Simulation summary

B20 NiSi, Ge substituting for Si (GeSi), x_Ge = 12.5% / PBEsol / lattice constant a 4.495 angstrom / mean distance between the dopant and its 7 nearest neighbours 2.456 angstrom / volume change per atom 1.681 %
TiGeO4 (#65) / PBEsol / lattice constant a 6.429 angstrom / lattice parameter b 6.404 angstrom / c-axis lattice parameter 2.894 angstrom / mass per unit volume 5.143 g/cm3 / avg. NN distance r_NN 1.912 angstrom / mean separation ⟨d⟩ between germanium and its 6 closest neighbors 1.907 angstrom
Cd3SSeTe (#156), I substituting for S (IS) (site 1 of 2), x_I = 16.7% / PBE / lattice constant a 4.487 angstrom / c-axis lattice parameter 21.72 angstrom / mean distance between the dopant and its 4 nearest neighbours 3.112 angstrom / volume change per atom 3.195 %
HfNbC2 (#166), N substituting for C (NC), substitution level 1/14 / PBE / lattice constant a 3.216 angstrom / c-axis lattice parameter 15.81 angstrom / mean distance between the dopant and its 6 nearest neighbours 2.296 angstrom / volume change per atom -0.323 %
chalcopyrite AgGaSe2, Pb substituting for Ga (PbGa), x_Pb = 25% / PBE / lattice constant a 6.091 angstrom / c-axis lattice parameter 11.77 angstrom / mean distance between the dopant and its 4 nearest neighbours 2.828 angstrom / volume change per atom 5.982 %
As2Te3 (#12) / PBE+D3(BJ) / lattice constant a 14.11 angstrom / lattice parameter b 4.024 angstrom / c-axis lattice parameter 9.721 angstrom [lab value: a = 14.4 Å (300 K, on the paper's own axes)]
HfSnPtSe6 (P3m1) / PBE+D3(BJ) / lattice constant a 3.766 angstrom / c-axis lattice parameter 17.10 angstrom
NbWS3Se (#25) / PBE+D3(BJ) / lattice constant a 3.266 angstrom / lattice parameter b 12.12 angstrom / c-axis lattice parameter 5.655 angstrom
Ti3PdSi4 (#6) / r2SCAN / lattice constant a 4.939 angstrom / lattice parameter b 3.669 angstrom / c-axis lattice parameter 6.550 angstrom / conventional unit-cell parameter β 90.10 degrees
CdZn2S2Se (#8), P substituting for S (PS) (site 4 of 4), x_P = 12.5% / PBE / lattice constant a 15.11 angstrom / lattice parameter b 3.964 angstrom / c-axis lattice parameter 9.675 angstrom / mean distance between the dopant and its 4 nearest neighbours 2.411 angstrom / volume change per atom 0.044 %
SrLa2S2Se2 (#9), P substituting for S (PS) (site 1 of 2), x_P = 12.5% / PBEsol / lattice constant a 8.894 angstrom / lattice parameter b 12.53 angstrom / c-axis lattice parameter 7.662 angstrom / mean distance between the dopant and its 9 nearest neighbours 3.136 angstrom / volume change per atom 0.260 %
marcasite-type RuSb2 / PBE / lattice constant a 6.019 angstrom / lattice parameter b 6.743 angstrom / c-axis lattice parameter 3.224 angstrom [lab value: a = 5.951, b = 6.674, c = 3.179 Å (X-ray diffraction, on the paper's own axes)]
TaNbC2 (#12) / r2SCAN / lattice constant a 10.49 angstrom / lattice parameter b 3.161 angstrom / c-axis lattice parameter 5.482 angstrom / conventional unit-cell parameter β 100.1 degrees
InAs (#36), Te substituting for As (TeAs), +1.2% equibiaxial strain parallel to (11-20), Te doping level 12.5% / LDA / lattice constant a 4.297 angstrom / lattice parameter b 7.464 angstrom / c-axis lattice parameter 7.085 angstrom / mean distance between the dopant and its 4 nearest neighbours 2.853 angstrom / volume change per atom 2.462 %
MoSTe (P3m1) / rev-vdW-DF2 / lattice constant a 3.349 angstrom / c-axis lattice parameter 26.34 angstrom
HfZrO4 (Pc) / PBEsol / lattice constant a 5.105 angstrom / lattice parameter b 5.186 angstrom / c-axis lattice parameter 5.270 angstrom